Within DFT-PBE, BaMnGe (P4/nmm, no. 129) is found to have a formation energy of -0.33 eV/atom.
Within PBEsol+U, ordered Hf0.5Zr0.5O2 (Pc, no. 7) is found to have an electron effective mass of 1.83 m_e.
Within MACE-MPA-0 (machine-learned potential), Bi2RuAlO6 (R-3, no. 148) is found to have a shear modulus (Hill average) of 46.89 GPa, a Young's modulus (Hill average) of 123.6 GPa, a Poisson's ratio (Hill average) of 0.318, a longitudinal speed of sound in a polycrystal of 4.460 km/s, a transverse speed of sound in a polycrystal of 2.304 km/s and an elastic Debye temperature of 334.8 K.
Ca2SeTe (P-6m2) was studied in DFT-PBEsol, where its formation energy equals -1.78 eV/atom.
Within PW91, ordered Ge0.25Si0.75O2 (P2/m, no. 10) is found to have a volume of 8.4 Å³/atom.
Within DFT (LDA), AlB2-type HfB2 (P6/mmm) (+2.4% biaxial strain in the (0001) plane) is found to have a density of states within about 0.2 eV of the Fermi level of 0.109 states/eV per atom, an energy relative to the unstrained cell of 20.67 meV/atom and a mean in-plane stress, positive in tension of 14.06 GPa.
Within rev-vdW-DF2, Ga2B2N3P (Pmm2) is found to have a density of 3.569 g/cm³, a mean distance to the nearest neighbour of 1.710 Å, a lattice constant a of 3.055 Å, a lattice constant c of 5.339 Å and a mean distance from the Ga site to its 3 nearest neighbours of 1.772 Å.
Ti3SiO8 (C2/m, no. 12) (+2% (001) biaxial strain) was studied in rigid-ion Morse (force field), where its volume equals 10.1 Å³/atom.
Within rigid-ion Morse (force field), ordered Mg0.5Zn0.5O (P3m1, no. 156) is found to have an energy relative to the P-4m2 structure of -21.08 meV/atom.
Cd2Mn2SeTe3 (Cm, no. 8) (+1.5% (001) biaxial strain) was studied in SevenNet-0+D3(BJ) (machine-learned potential), where its volume equals 31.2 Å³/atom.
Within SCAN, TiTa5Ru6 (P2/m) (-3% biaxial strain in the (010) plane) is found to have a density of states within about 0.4 eV of the Fermi level of 0.544 states/eV per atom.
B2Nb2SO7 (Cm, no. 8) (-2% (010) biaxial strain) was studied in DFT-PBEsol, where its longest distance from S to its first shell of neighbours equals 1.859 Å and its strain normal to the (010) plane equals 0.783 %.
Ca4ZrO6 (R-3c, no. 167) was studied in SevenNet-l3i5 (machine-learned potential), where its lowest optical phonon at the zone centre (negative if imaginary) equals 84.41 cm⁻¹.
Within HSE06@PBE, ordered Cd0.25Zn0.75O (Cm, no. 8) (pressurized to 12 GPa) is found to have a calculated smallest direct gap of 2.013 eV. Measurements on Cd0.25Zn0.75O (alloy, P63mc) find a band gap of 2.46 eV (film, near-band-edge luminescence).
Al3PAs2 (Imm2, no. 44) was studied in DFT-PBEsol, where its lowest optical phonon at the zone centre (negative if imaginary) equals 92.02 cm⁻¹.
CaGa5 (P-6m2, no. 187) was studied in DFT-PBEsol, where its density equals 5.279 g/cm³, its mean distance to the nearest neighbour equals 2.800 Å, its lattice constant a equals 3.331 Å and its mean distance from the Ca site to its 12 nearest neighbours equals 3.200 Å.